We ran PBE on LiAg3Te2 (space group P21) and found that its cell volume per atom is 23.1 Å3/atom.

When K2ZrSiO5 (space group P63/mmc) is calculated with r2SCAN, the cell volume per atom is 14.7 Å3/atom.

When Ca2FeO3Cl (space group P4/nmm) is calculated with r²SCAN+U, the cell volume per atom is 14.4 Å3/atom. Experiment gives it a volume of 14.44 Å³/atom (diffraction).

We ran r²SCAN+rVV10 on V9O8F2 (space group R-3m) and found that its cell volume per atom is 10.0 Å3/atom.